DFT results

Formula & Symmetry & experimental value & Functional & Remark & Result \\
\hline
CdI2-type Cl2Ti & - & - & r2SCAN & - & largest site-resolved magnetic moment 1.43 Bohr magnetons; spontaneous magnetization 0.00 T \\
ordered Ba0.5Sr0.5MoO3 & P4/mmm & - & r2SCAN & - & largest site-resolved magnetic moment 0.78 Bohr magnetons; spontaneous magnetization 0.00 T; magnitude of the spin polarisation of the Fermi-level density of states 0.0 %; energy gain of the FM state over the most stable alternative spin configuration -110 meV per magnetic atom \\
Al3FeO6 & Pna21 & - & r²SCAN+U & - & largest site-resolved magnetic moment 3.71 Bohr magnetons; spontaneous magnetization 0.00 T; energy gain of the FM state over the most stable alternative spin configuration -148 meV per magnetic atom \\
2H-CsF3Ni & - & ordered moment = 2.26 μB (for Ni, neutron diffraction); CsF3Ni (phase not stated): saturation moment per atom = 0.12 μB (4.2 K, not the form ordering near 2.7 K) & r²SCAN+rVV10 & the magnetic order is undecided & largest site-resolved magnetic moment 1.70 Bohr magnetons; spontaneous magnetization 0.28 T; energy gain of the FM state over the most stable alternative spin configuration 0.0 meV per magnetic atom \\
Cl3NaSc & Fddd & - & r2SCAN & - & largest site-resolved magnetic moment 0.62 Bohr magnetons; spontaneous magnetization 0.00 T; energy gain of the FM state over the most stable alternative spin configuration -3 meV per magnetic atom \\
VOF & Pca21 & - & r²SCAN+rVV10 & - & largest site-resolved magnetic moment 1.53 Bohr magnetons; spontaneous magnetization 0.73 T; energy gain of the FM state over the most stable alternative spin configuration 4 meV per magnetic atom \\
AsCr2O6 & P42/mnm & - & PBE & - & largest site-resolved magnetic moment 1.96 Bohr magnetons; spontaneous magnetization 0.00 T; magnitude of the spin polarisation of the Fermi-level density of states 0.0 %; energy gain of the FM state over the most stable alternative spin configuration -19 meV per magnetic atom \\
FeNaS2 & P41212 & - & r2SCAN & - & largest site-resolved magnetic moment 3.41 Bohr magnetons; spontaneous magnetization 0.00 T; energy gain of the FM state over the most stable alternative spin configuration -493 meV per magnetic atom \\
CrN2U2 & I4/mmm & - & r2SCAN & - & largest site-resolved magnetic moment 2.40 Bohr magnetons; spontaneous magnetization 0.23 T; magnitude of the spin polarisation of the Fermi-level density of states 62 %; energy gain of the FM state over the most stable alternative spin configuration -156.2 meV per magnetic atom \\
Cs4Fe5O10 & C2 & - & r²SCAN+U & - & largest site-resolved magnetic moment 3.66 Bohr magnetons; spontaneous magnetization 0.00 T; energy gain of the FM state over the most stable alternative spin configuration -208 meV per magnetic atom \\
CuMnO2 & C2/m & ordered moment = 3.03 μB (for Mn, roughly, at 4 K, by neutron diffraction, on a powder) & r2SCAN & - & largest site-resolved magnetic moment 3.25 Bohr magnetons; spontaneous magnetization 0.00 T; magnitude of the spin polarisation of the Fermi-level density of states 0.0 %; energy gain of the FM state over the most stable alternative spin configuration -52 meV per magnetic atom \\
GaO6RbRu2 & P21/m & - & r²SCAN+rVV10 & - & largest site-resolved magnetic moment 0.60 Bohr magnetons; spontaneous magnetization 0.16 T; magnitude of the spin polarisation of the Fermi-level density of states 100 %; energy gain of the FM state over the most stable alternative spin configuration 0.0 meV per magnetic atom \\
CuNPU & P4/nmm & - & r2SCAN & - & largest site-resolved magnetic moment 1.06 Bohr magnetons; spontaneous magnetization 0.21 T; magnitude of the spin polarisation of the Fermi-level density of states 79 %; energy gain of the FM state over the most stable alternative spin configuration 35 meV per magnetic atom \\
Mn2O5RaY & P4/mmm & - & r2SCAN & - & largest site-resolved magnetic moment 3.58 Bohr magnetons; spontaneous magnetization 0.00 T; magnitude of the spin polarisation of the Fermi-level density of states 0.0 %; energy gain of the FM state over the most stable alternative spin configuration -117 meV per magnetic atom \\
satterlyite (Fe2HO5P) & - & - & r²SCAN+U & - & largest site-resolved magnetic moment 3.46 Bohr magnetons; spontaneous magnetization 0.00 T; energy gain of the FM state over the most stable alternative spin configuration -13 meV per magnetic atom \\
FeLi4Ni3O8 & C2/m & - & r2SCAN & - & largest site-resolved magnetic moment 3.08 Bohr magnetons; spontaneous magnetization 0.00 T; magnitude of the spin polarisation of the Fermi-level density of states 18 %; energy gain of the FM state over the most stable alternative spin configuration -25 meV per magnetic atom \\